formula; space group; theory; remark; result; experiment
GaB3N2P2; Imm2; PET-OMat-S+D3(BJ) (machine-learned potential); -; "VRH shear modulus G 30.26 GPa; Hill-averaged Young's modulus 76.97 GPa; ν_VRH 0.272"; -
ordered Sc0.4Ga0.2Al0.4N; R3m, no. 160; PET-OMAD-S (machine-learned potential); -; "VRH shear modulus G 66.99 GPa; Hill-averaged Young's modulus 177.1 GPa; C11 282.8 GPa; C12 109.5 GPa; C13 94.19 GPa; C33 330.4 GPa"; -
gallium niobate; I-4m2, no. 119; MACE-MPA-0 (machine-learned potential); -; "VRH shear modulus G 46.65 GPa; Hill-averaged Young's modulus 127.9 GPa; C11 261.1 GPa; C12 140.1 GPa; C13 128.2 GPa; C33 193.7 GPa"; -
ordered Hg0.25Cd0.75S0.75Se0.25; P3m1, no. 156; optB88-vdW; -; "VRH shear modulus G 13.71 GPa; Hill-averaged Young's modulus 37.73 GPa; C11 70.17 GPa; C12 43.96 GPa; C13 36.96 GPa"; -
ordered WGe0.8Si1.2; Cm, no. 8; MACE-MPA-0 (machine-learned potential); -; "VRH shear modulus G 169.1 GPa; Hill-averaged Young's modulus 413.6 GPa"; -
Au2CuIn; Pmmm, no. 47; PET-OMat-S (machine-learned potential); -; "VRH shear modulus G 19.53 GPa; Hill-averaged Young's modulus 55.13 GPa; ν_VRH 0.412; polycrystalline P-wave velocity 3.093 km s⁻¹; speed of sound (shear waves, polycrystal) 1.198 km s⁻¹; elastic Debye temperature θ_D 155.9 K"; -
Hg2Zn2S3Se; P3m1; DFT-PBEsol; -; "VRH shear modulus G 21.51 GPa; Hill-averaged Young's modulus 58.05 GPa; C11 89.55 GPa; C12 49.85 GPa; C13 45.43 GPa"; -
ordered Zn0.5Hg0.5Se; P-4m2, no. 115; PET-OMAD-S (machine-learned potential); -; "VRH shear modulus G 20.73 GPa; Hill-averaged Young's modulus 55.33 GPa; C11 88.61 GPa; C12 29.92 GPa; C13 47.90 GPa; C33 73.61 GPa"; -
AgYS2; R-3m, no. 166; PET-MAD-S 1.6 (machine-learned potential); -; "VRH shear modulus G 19.99 GPa; Hill-averaged Young's modulus 55.51 GPa; C11 146.8 GPa; C12 67.95 GPa; C13 58.98 GPa; C33 97.81 GPa"; -
CuZn3O4; P3m1, no. 156; MACE-MPA-0 (machine-learned potential); -; "VRH shear modulus G 31.04 GPa; Hill-averaged Young's modulus 86.18 GPa; C11 178.2 GPa; C12 116.6 GPa; C13 95.66 GPa; C33 183.5 GPa"; -
Cd2ZnO3; Imm2, no. 44; SevenNet-0+D3(BJ) (machine-learned potential); -; "VRH shear modulus G 21.82 GPa; Hill-averaged Young's modulus 61.44 GPa; ν_VRH 0.408; polycrystalline P-wave velocity 4.741 km s⁻¹; speed of sound (shear waves, polycrystal) 1.871 km s⁻¹; elastic Debye temperature θ_D 255.9 K"; -
ThNiPb; P-62m, no. 189; PET-OMat-S (machine-learned potential); -; "VRH shear modulus G 30.24 GPa; Hill-averaged Young's modulus 81.80 GPa; C11 125.0 GPa; C12 72.84 GPa; C13 74.53 GPa; C33 138.6 GPa"; -
In3Ga4N2As5; R3m, no. 160; PET-OMAD-S (machine-learned potential); -; "VRH shear modulus G 20.90 GPa; Hill-averaged Young's modulus 57.06 GPa; C11 97.61 GPa; C12 61.59 GPa; C13 42.64 GPa; C33 150.2 GPa"; -
FeCoPt2; Fm-3m, no. 225; EAM (force field); not the ground state; "VRH shear modulus G 55.56 GPa; Hill-averaged Young's modulus 154.7 GPa; C11 270.3 GPa; C12 225.0 GPa; C44 99.73 GPa; ν_VRH 0.393"; -
Ir3NiSi8; R-3m, no. 166; PET-OMat-S (machine-learned potential); -; "VRH shear modulus G 34.89 GPa; Hill-averaged Young's modulus 97.88 GPa; C11 208.6 GPa; C12 128.9 GPa; C13 156.6 GPa; C33 218.5 GPa"; -
FeCoMn2B4; Pm, no. 6; SevenNet-l3i5 (machine-learned potential); -; "VRH shear modulus G 95.92 GPa; Hill-averaged Young's modulus 252.9 GPa"; -
ordered In0.5Ga0.5N; P-4m2, no. 115; WC; -; "VRH shear modulus G 65.33 GPa; Hill-averaged Young's modulus 171.0 GPa; C11 261.8 GPa; C12 58.80 GPa; C13 124.1 GPa"; -
Heusler LiNi2Sn; -; MACE-MPA-0 (machine-learned potential); -; "VRH shear modulus G 35.72 GPa; Hill-averaged Young's modulus 96.87 GPa; C11 125.6 GPa; C12 105.2 GPa; C44 76.78 GPa; ν_VRH 0.356"; -
ordered HgS0.6Se0.2Te0.2; R3m, no. 160; Stillinger-Weber (force field); -; "VRH shear modulus G 18.97 GPa; Hill-averaged Young's modulus 51.26 GPa; C11 82.75 GPa; C12 44.60 GPa; C13 42.93 GPa; C33 91.47 GPa"; -
InGa4AlP6; Cm; PET-OMat-S (machine-learned potential); -; "VRH shear modulus G 44.49 GPa; Hill-averaged Young's modulus 110.8 GPa"; -
zinc oxide; -; PBE+D3(BJ); -; "VRH shear modulus G 38.28 GPa; Hill-averaged Young's modulus 105.1 GPa; C11 191.9 GPa; C12 118.1 GPa; C13 104.0 GPa"; shear modulus = 43 GPa (wurtzite, single crystal, average computed from measured stiffnesses), Young's modulus = 123.6 GPa (single crystal, 298 K), C11 = 207 GPa (wurtzite, 298 K), C12 = 121.1 GPa (single crystal), C13 = 105.1 GPa (single crystal, 300 K)
CaMgB8; Pmn21, no. 31; PET-OMat-S (machine-learned potential); -; "VRH shear modulus G 120.9 GPa; Hill-averaged Young's modulus 285.6 GPa"; -
CdMnS2; R-3m, no. 166; MACE-MPA-0 (machine-learned potential); -; "VRH shear modulus G 26.23 GPa; Hill-averaged Young's modulus 70.26 GPa; C11 109.3 GPa; C12 53.72 GPa; C13 55.40 GPa; C33 108.0 GPa"; -
PTaBr8; P2/m, no. 10; PBE+D3(BJ); -; "VRH shear modulus G 9.64 GPa; Hill-averaged Young's modulus 24.03 GPa; ν_VRH 0.247"; -